Cd2SeS [Cmmm] | HSE06 | volume per atom 29 Å³ per atom
ZrGe [#15] | PET-OMAD-S (machine-learned potential) | volume per atom 18 Å³ per atom
ZrMo2Se6 [#163] | rev-vdW-DF2 | volume per atom 21 Å³ per atom
RbGaSbH [P3m1] | PBEsol | volume per atom 26 Å³ per atom
Sr2Cu2ScAlN2 [#74] | HSE06 | volume per atom 19 Å³ per atom
RuCo3NiAg3 [#1] | PBEsol | volume per atom 13 Å³ per atom
Mn2Fe2Pt4Ni5 [Cm] | PBEsol | volume per atom 12 Å³ per atom
Au4Ag2Sn3 [#12] | HSE06 | volume per atom 20 Å³ per atom
NaCu4Se4 [#164] | r2SCAN | volume per atom 19 Å³ per atom
Cu5In [#189] | PBEsol | volume per atom 13 Å³ per atom
ScNaNbVO7 [#1] | PBEsol | volume per atom 14 Å³ per atom
ScRhCuSi2 [#119] | PET-OMAD-S (machine-learned potential) | volume per atom 15 Å³ per atom
Si2CSn [Ama2] | PET-OMAD-S (machine-learned potential) | volume per atom 17 Å³ per atom
Zr2WCr3 [#166] | PBEsol | volume per atom 16 Å³ per atom
Al2GaPN2 [#5] | PBEsol | volume per atom 11 Å³ per atom
SrPb2Te3 [#12] | HSE06 | volume per atom 36 Å³ per atom
Ni4Au3In2 [#12] | MACE-MPA-0 (machine-learned potential) | volume per atom 15 Å³ per atom
Sc6As2S [#12] | r2SCAN | volume per atom 20 Å³ per atom
Sc4SbTe4 [#12] | r2SCAN | volume per atom 28 Å³ per atom
RuB [#109] | PBEsol | volume per atom 10 Å³ per atom
MgInSnBi [#99] | r2SCAN | volume per atom 27 Å³ per atom
ZrBi [P4/nmm] | PBEsol | volume per atom 25 Å³ per atom [experiment: ZrBi (Cmcm): volume 24.80 Å³/atom (293 K, diffraction)]
Pd3In [#69] | LDA | volume per atom 15 Å³ per atom
La4Ru4AlGa [C2] | MACE-MPA-0 (machine-learned potential) | volume per atom 22 Å³ per atom
rock-salt CaTe [#225] | GAM | volume per atom 34 Å³ per atom [experiment: volume 31.93 Å³/atom (diffraction)]
Na4PtO4 [#87] | r²SCAN+rVV10 | volume per atom 13 Å³ per atom
TeO2 [#46] | HSE06 | volume per atom 17 Å³ per atom [experiment: TeO2 (P41212): volume 14.70 Å³/atom (diffraction)]
Y3Au2Zn [#123] | PBEsol | volume per atom 22 Å³ per atom
Nb3MoAl2C2 [P3m1] | PBEsol | volume per atom 14 Å³ per atom
YBiO2I2 [P4mm] | HSE06+D3 | volume per atom 24 Å³ per atom
Ba3SrZn8Al2Sn6 [#42] | PET-MAD-S 1.6 (machine-learned potential) | volume per atom 24 Å³ per atom
Rb2In2Se3S [#6] | r2SCAN | volume per atom 28 Å³ per atom